CdCl₂ (Pnnm, #58), at the lattice parameters of CaCl₂ by DFT (LDA) → elastic-constant Debye temperature TD 192.8 K
HfZrTaO₆ (P3̄m1, #164), P3̄m1 ordered phase, 0% dissimilar pairs by DFT-PBE → average volume per atom 10.8 Å^3/atom
Sr2InTaO6 (C2/m) by PET-OMat-S+D3(BJ) (machine-learned potential) → average volume per atom 13.6 Å^3/atom; vs measured: volume 13.61 Å³/atom (diffraction)
CaFCl (P6₃/mmc, #194) by DFT (r2SCAN) (remark: without LO-TO splitting) → highest optical phonon frequency at Γ 350 cm-1
chalcopyrite AgGaS2 (I-42d) by hybrid DFT (HSE06) → calculated lowest direct bandgap 2.180 eV; vs measured: band gap 2.7 eV (300 K, thermal gap)
brannerite-type CuV₂O₆ (C2/m, #12) by LAK (remark: not the ground state; doubtful) → harmonic mean of the directional hole effective masses 5.983 m₀
ordered Ti₀.₅Zr₀.₅S₂ (P3m1, #156), -0.75% axial strain in the [112̄0] direction by PBE+D3(BJ) (remark: doubtful: the gap is so narrow that the bands may be inverted) → CBM effective mass 0.95 m₀
SnBrI, 2D sheet, at the lattice parameters of PbBrI by DFT-PBE → CBM effective mass 0.30 m₀
SrSi2-type BaSi₂ by DFT-PBEsol → mass density 4.343 g/cm^3, mean NN distance 2.734 Å, a 6.664 Å, mean bond length between the Ba site and its 8 nearest neighbours 3.359 Å; vs measured: a = 6.715 Å (cubic SrSi2 type, metastable phase); BaSi2 (orthorhombic BaSi2 type, Pnma): density 3.68 g/cm³
high quartz (SiO₂), -0.75% axial strain in the [0001] direction by DFT (LDA) → strain energy per atom 0.208 meV per atom, applied uniaxial stress (σ > 0 for tension) -0.625 GPa
ordered InSe₀.₅S₀.₅ (Pm, #6), Pm ordered phase, 61% dissimilar pairs by r²SCAN+rVV10 (remark: doubtful: it includes the strain energy of another functional's geometry) → E_f -0.69 eV per atom
ZrO₂ (C2/m, #12) by DFT (r2SCAN) → mass density 4.584 g/cm^3, mean NN distance 2.008 Å, a 13.27 Å, cell length b 3.986 Å, lattice parameter c 7.064 Å, cell angle beta (conventional cell) 107.2 degrees; vs measured: ZrO2 (phase not stated): density 6.1 g/cm³ (ceramic, hot isostatically pressed)
CuSn₅O₆ (Cm, #8) by MACE-MPA-0 (machine-learned potential) (remark: without LO-TO splitting) → highest optical phonon frequency at Γ 451 cm-1
W2MoO9 (Cmmm) by DFT-PBEsol (remark: doubtful: the gap is so narrow that the bands may be inverted) → CBM effective mass 0.23 m₀
PdMnSbBi (P3m1, #156), under biaxial strain of +0.75% in the (0001) plane by DFT-PBEsol → electronic density of states near the Fermi level (within about 0.4 eV) 0.631 states/eV per atom, largest atomic spin magnetic moment 3.405 μ_B, strain energy per atom 0.651 meV per atom, average in-plane stress (σxx + σyy)/2 (tensile > 0) 0.604 GPa
SnC (P63mc), -2.4% uniaxial strain along [1-100] by DFT-PBE → average volume per atom 16.2 Å^3/atom